Simulation summary

| crystal | space group | case | method | remark | result | observed |
|---|---|---|---|---|---|---|
| Co2VP2O9 | I4cm | - | r2SCAN | - | largest spin moment on one atom 2.710 μB | - |
| Mg2CdPbO4 | P4mm | - | rev-vdW-DF2 | doubtful: the gap is so narrow that the bands may be inverted | mean electron effective mass 0.29 electron masses | - |
| NbMoN2 (niobium molybdenum nitride) | P-3m1 | pressure: 5 GPa | r2SCAN | - | volume 10.4 Å³ per atom | - |
| Hf2As2S | P-3m1 | - | r2SCAN | - | volume 23.7 Å³ per atom | - |
| ordered Sn0.2Ge0.8S0.6Te0.4 | R3m | -4.5% axial strain along [1-100] at fixed cross-section | rev-vdW-DF2 | - | mean distance to the nearest neighbour 2.655 Å; shortest distance from Te to its first shell of neighbours 2.769 Å; longest distance from Te to its first shell of neighbours 3.105 Å | - |
| Cu2Se (dicopper selenide) | Pn-3m | - | PBE0 | - | calculated smallest direct gap 3.675 eV | Cu2Se (fluorite, Fm-3m): band gap = 1.2 eV (300 K, direct, uncertain) |
| InGaO3 | Cm | +1% uniaxial strain along [010] | r2SCAN | - | mean electron effective mass 0.21 electron masses | - |
| InBi (indium monobismuthide) | P4/nmm | - | PBE | - | lattice constant a 4.961 Å; lattice constant c 5.087 Å; density 8.589 g/cm³; mean distance to the nearest neighbour 3.158 Å; shortest distance from Bi to another atom 3.158 Å | a = 5.015 Å (tetragonal PbO (B10) type, X-ray diffraction) |
| Pb2ZrSnO6 (lead zirconium tin oxide) | R3m | - | PBEsol | - | calculated smallest direct gap 2.950 eV | - |
| ordered Hf0.5Zr0.5SiO4 | C2/m | - | PBE+D3(BJ) | - | formation energy -2.91 eV per atom | - |
| nickeline (nickel monoarsenide) | - | - | PW91 | - | density of states within about 0.2 eV of the Fermi level 0.623 states/eV per atom | - |
| ordered InTe0.25Se0.25S0.5 | Fmm2 | - | r2SCAN | - | formation energy -0.50 eV per atom | - |
| ordered In0.5Ga0.25Al0.25Sb0.25As0.75 | Pmm2 | - | PW91 | - | calculated band gap 0.00 eV | - |
| RuNiSi4 (ruthenium nickel silicide) | P4/mmm | - | LDA | - | density of states within about 0.2 eV of the Fermi level 0.347 states/eV per atom | - |
| Mn-Fe-Pt-Ni compound MnFePtNi9 | P3m1 | - | LAK | doubtful: it includes the strain energy of another functional's geometry | formation energy -0.14 eV per atom | - |
| ordered Sr0.5Ca0.5FeO3 | P4/mmm | - | PBE | - | largest spin moment on one atom 2.870 μB | - |
| In4BAs2Sb3 | Cm | - | PBEsol | - | formation energy 0.06 eV per atom | - |
| Li-Pb compound Li3Pb | Fm-3m | - | PET-MAD-S 1.6 (machine-learned potential) | - | formation energy -0.40 eV per atom | - |
| scheelite-type potassium tetraoxoruthenate(VII) | - | - | PBEsol | - | volume 16.6 Å³ per atom | volume = 17.03 Å³/atom (diffraction) |
| Sc2InGaN4 | P2/m | - | PBEsol | - | volume 11.1 Å³ per atom | - |
| ZrTa2C3 (zirconium tantalum carbide) | C2/m | +2.25% biaxial strain parallel to (001) | PBEsol | - | density of states within about 0.4 eV of the Fermi level 0.304 states/eV per atom; energy relative to the unstrained cell 20.45 meV/atom; mean in-plane stress, positive in tension 12.56 GPa | - |
| IrPtS2Te2 | Cm | +1.5% biaxial strain parallel to (001) | PBE+D3(BJ) | - | volume 20.3 Å³ per atom | - |
| Ga2PCl | R3m | - | rSCAN | doubtful: it includes the strain energy of another functional's geometry | formation energy -0.40 eV per atom | - |
| Fe-Co-Pt-Ni compound Fe2CoPt5Ni2 | P4mm | -0.5% biaxial strain parallel to (100) | PET-OMat-S (machine-learned potential) | - | energy relative to the unstrained cell 0.759 meV/atom; mean in-plane stress, positive in tension -1.808 GPa | - |